When K3AgSn3Se8 (P4/nbm, #125) is calculated with hybrid DFT (HSE06), the computed Eg is 2.0 eV. As measured, it has a band gap of 1.8 eV.
We ran r2SCANh on ordered Hg0.0625Zn1.9375OSe (C2, #5) and found that its net magnetization is 0.0 Bohr magnetons per atom.